Computed values

Compound  Space group  Theory  B0 [GPa]  experiment
La4Ir2Br  R-3m, rhombohedral  r2SCAN+rVV10  37  -
GdMnB4  Pbam  r²SCAN  191  -
olivine-type dilithium tetrachlorozincate  -  r2SCAN+rVV10  28  -
MoSi15(CN2)8N16  P1  r²SCAN  88  -
LiRh2Si2  P4/mbm, tetragonal  PBEsol  181  -
Sr3MgGeN4  Pnna, orthorhombic  r²SCAN  80  -
Ti4GeSi3  P21/m  r²SCAN  150  -
ZrAuCd  P63/mmc  r²SCAN  126  -
K3GdI6  P21/c, monoclinic  r2SCAN+rVV10  13  -
NiAl8W7O32  C2  r2SCAN+U  231  -
HfTiAl  P63/mmc, hexagonal  r²SCAN  119  -
Ta8Os  I4/mmm, tetragonal  r²SCAN  224  -
Pr7UN8  Fm-3m, cubic  r2SCAN+rVV10  155  -
NiCuZn2  P4/mmm  r²SCAN  149  -
Pd5Cu3  Cmmm, orthorhombic  r2SCAN+rVV10  186  -
Mg3NF3  Pm-3m, cubic  r2SCAN+rVV10  122  -
BaSr3Zr4O12  P4/mmm, tetragonal  r²SCAN  167  -
EuGeBr  P-3m1, trigonal  r2SCAN+rVV10  27  -
La4CoCu3  Pm, monoclinic  r2SCAN+rVV10  52  -
Hf3Te  I-4, tetragonal  r2SCAN+rVV10  126  -
Sr3Ag4Sn4  Immm, orthorhombic  r²SCAN  49  -
LaHg2  P6/mmm, hexagonal  r2SCAN+rVV10  60  -
α-titanium nitride bromide  -  r2SCAN+D4  45  -
NaSr7Rh8Te8O48  C2, monoclinic  r²SCAN  97  -
Cu4HfTe4  I-42m, tetragonal  r²SCAN  55  -
Th2S3-type titanium sesquioxide  -  r²SCAN  259  bulk modulus 258.3 GPa (powder, synchrotron X-ray diffraction under pressure)
La3BiO6  Ibca, orthorhombic  r²SCAN  120  -
Li4CaMg8  I4/mmm, tetragonal  r2SCAN+rVV10  29  -
m-lithium metazirconate  -  r²SCAN  110  -
CuGaTeSe  I212121, orthorhombic  r2SCAN+rVV10  64  -
RbYMnWO6  P21, monoclinic  r2SCAN+U  70  -
TiVCu  P4/nmm, tetragonal  r²SCAN  128  -